First-principles data

Q: What does DFT-PBEsol give for Ag1 Sb1 (P2_1/m, no. 11)?
A: The cell volume per atom is 22 A^3/atom.

Task: estimate the PBEsol+DMFT result for As2 Fe8 P1 Sb1 (Imm2, no. 44).
Answer: maximum dynamically screened moment of a d shell in the paramagnetic state 1.851 Bohr magnetons, maximum short-time (τ = 0) d-shell moment 2.381 Bohr magnetons and quasiparticle mass renormalisation 2.883

Task: estimate the DFT-PBEsol result for As3 In4 P1 (P3m1, no. 156).
Answer: c44 22.16 GPa, νH 0.299, estimated Vickers hardness (empirical correlation) 4.041 GPa, longitudinal acoustic velocity (polycrystalline average) 4.159 km s⁻¹, polycrystalline transverse sound velocity 2.226 km s⁻¹ and Debye temperature ΘD from the average sound velocity 245.3 K

Task: estimate the PET-OMat-S (machine-learned potential) result for LaTiAlGe2 (I-4m2).
Answer: G_VRH 43.33 GPa, polycrystalline Young's modulus (Hill) 110.7 GPa, c11 133.0 GPa, c12 71.49 GPa, c13 55.84 GPa and c33 119.1 GPa

Q: What does r2SCAN+SOC give for Mo4 Ta1 V3 (Pmmm, no. 47)?
A: The formation enthalpy is -0.1 eV/atom.

Q: What does OFR2 give for Na2HOBr (P21/m)?
A: The effective mass of electrons is 0.37 m₀.

Task: estimate the optB88-vdW result for Nb (Fddd, no. 70) (P = 6 GPa).
Answer: cell volume per atom 18 A^3/atom
Measurements on Nb (Im-3m) at ambient pressure find a volume of 18.07 Å³/atom (diffraction).

Task: estimate the HISS result for stannite-type Cu2ZnSnS4.
Answer: theoretical smallest direct gap 1.652 eV

Task: estimate the r2SCAN+D3(BJ) result for 1T-HfS2 (P-3m1, no. 164).
Answer: cell volume per atom 22 A^3/atom

Q: What does DFT-r2SCAN give for Ge3 Si2 Sn1 (Cm, no. 8) ((001) plane strained biaxially by -1%)?
A: The unit-cell edge length a is 13.30 Å, the lattice parameter b is 4.011 Å, the unit cell dimension c is 5.769 Å, the ρ_calc is 4.676 g/cc, the average nearest-neighbor distance is 2.416 Å and the smallest first-neighbour distance of tin is 2.587 Å.

Q: What does DFT-PBEsol give for Ag2 Ge1 Si1 Sr1 (I4mm, no. 107)?
A: The density of states within about 0.2 eV of the Fermi energy is 0.296 states/eV per atom, the G_VRH is 42.73 GPa, the polycrystalline Young's modulus (Hill) is 108.5 GPa, the c11 is 137.6 GPa, the c12 is 28.46 GPa and the c13 is 60.46 GPa.

Q: What does N12 give for Pd2InAl (P4/mmm)?
A: The density of states within about 0.2 eV of the Fermi energy is 0.335 states/eV per atom, the directionally averaged bare plasma frequency is 7.357 eV, the free-carrier plasma energy in the ab plane is 7.663 eV, the unscreened plasma frequency along c is 6.703 eV, the ρ0λ averaged over transport directions is 9.294 10⁻¹⁶ Ω m² and the in-plane ρλ product is 8.493 10⁻¹⁶ Ω m².

Task: estimate the DFT-HSE06 result for Hg1 Se1 Te3 Zn3 (Pmm2, no. 25) (strained +3.38% in shear between [100] and [010]).
Answer: lowest Γ-point phonon frequency excluding acoustic modes (imaginary reported as negative) 30.75 1/cm

Task: estimate the AM05 result for InGa6P7 (Imm2).
Answer: theoretical smallest direct gap 1.484 eV

Q: What does TASK give for O7 P2 Sr2 (C2/m, no. 12)?
A: The effective mass of electrons is 0.53 m₀.

Task: estimate the TM result for La6As2SbP3 (C2/m).
Answer: theoretical energy gap 0.0 eV